BiSb3Te6 (Pm, no. 6), two-dimensional crystal, 1-layer slab | HSE | VBM depth below vacuum: 5.3 eV
ScNbC2 (R-3m), (11-20) surface, 9.5 Å film | PET-MAD-S 1.6 (machine-learned potential) | surface formation energy: 3.0 J/m2
HfO2 (P42/nmc), (100) surface, 7.2 Å film | WC | VBM depth below vacuum: 5.8 eV
CuAu-I ordered InGaAs2 (P-4m2), neutral In-on-Ga antisite, 32-atom cell | DFT-LDA | mean outward NN displacement Δr around the defect: 0.127 Å | maximum host-atom displacement Δr_max: 0.127 Å
WSSe (P3m1, no. 156), Cl incorporated on the Se sublattice (site 2 of 4), substituted fraction x = 1/12 | PBE+D3(BJ) | length of lattice vector a: 3.209 Å | unit cell dimension c: 24.87 Å | avg. dopant–NN distance (3 neighbors): 2.491 Å | relative change in mean atomic volume: -0.658 %
InAlAsP (P3m1), (11-20) surface, 6.2 Å film | GGA-PBE | surface formation energy: 0.6 J/m2
SnBiSbSe4 (R3m, no. 160), two-dimensional crystal, 1-layer slab | vdW-DF-cx (remark: doubtful: it includes the strain energy of another functional's geometry) | heat of formation: -0.4 eV per atom
B2 TiZn (Pm-3m), (110) surface, 8.8 Å film | GGA-PBEsol | WF: 4.7 eV
B2 NiAl (Pm-3m) | PET-OMat-S (machine-learned potential) | average volume per atom: 12 Å^3/atom; vs expt.: volume = 11.96 Å³/atom (diffraction)
Ti3Nb3Al2C4 (P-3m1) | GGA-PBEsol | average DOS within approximately ±0.4 eV of the Fermi level: 0.322 states/eV per atom
B1 SrTe, I incorporated on the Te sublattice, substituted fraction x = 1/16 | rSCAN (remark: doubtful: it includes the strain energy of another functional's geometry) | ΔE_sub: 0.9 eV
HfSnSe4 (I4_1/a, no. 88), (0 0 1) face, d_slab = 3.4 Å | GGA-PBEsol | surface formation energy: 0.5 J/m2
AuCuSnBi (Pmm2, no. 25) | PET-OMat-S (machine-learned potential) | bulk modulus B: 71 GPa
Al2GaP3 (P3m1, no. 156), neutral Ga-on-P antisite defect (next to 1 Al and 3 Ga), 24-atom cell, μ_i = μ_i(pure element) | rSCAN (remark: doubtful: it includes the strain energy of another functional's geometry) | E_form: 2.8 eV
ordered Mg0.5Zn0.5Se (R3m, no. 160), (11-20) face, d_slab = 8.3 Å | PBE+D3 | CBM depth below vacuum: 3.7 eV
MoN (P6_3/mmc, no. 194), O incorporated on the N sublattice, substituted fraction x = 1/16 | GGA-PBEsol | length of lattice vector a: 2.835 Å | unit cell dimension c: 11.34 Å | avg. dopant–NN distance (6 neighbors): 2.214 Å | relative change in mean atomic volume: 0.347 %
ordered Mg0.8Cd0.2Se (Cm, no. 8), neutral Cd-on-Mg antisite defect (site 3 of 4), 30-atom cell, μ_i = μ_i(pure element) | MACE-MPA-0 (machine-learned potential) | E_form: 1.3 eV
GeSb2Te4 (R3m, no. 160), two-dimensional crystal, 1-layer slab | DFT-LDA (remark: doubtful) | VBM depth below vacuum: 4.8 eV
Ag9In2Sn (P-3m1) | MACE-MPA-0 (machine-learned potential) | modulus of rigidity (Hill average): 17.78 GPa | VRH Young's modulus: 49.09 GPa | C11: 97.36 GPa | C12: 56.54 GPa | C13: 51.46 GPa | C33: 102.5 GPa
NbMnSi (P-62m, no. 189) | revTPSS | average DOS within approximately ±0.4 eV of the Fermi level: 0.687 states/eV per atom | spin polarization near E_F: 22.55 % | largest on-site spin moment: 0.800 μ_B
TaNbAsP (Imm2), (010) surface, 3.4 Å film | GGA-PBEsol | average DOS within approximately ±0.2 eV of the Fermi level: 0.699 states/eV per atom
ordered Sc0.75Al0.25N (R-3m, no. 166), (11-20) face, d_slab = 4.6 Å | r2SCAN+D3(BJ)-ATM | surface formation energy: 3.4 J/m2
ordered In0.5Al0.25Ga0.25Sn2P (P-6m2, no. 187) | PET-MAD-S 1.6 (machine-learned potential) (remark: doubtful: the cell and its end members may not have kept one structure) | E_mix (ref. InAlSn4P2 and InGaSn4P2, both P-6m2): 0.138 meV/atom
TiAlO3 (R3c), neutral Ti vacancy, 40-atom cell | vdW-DF-C09 | average DOS within approximately ±0.4 eV of the Fermi level: 0.324 states/eV per atom | spin polarization near E_F: 82.05 % | total spin moment per cell: 3.998 μ_B | largest on-site spin moment: 0.695 μ_B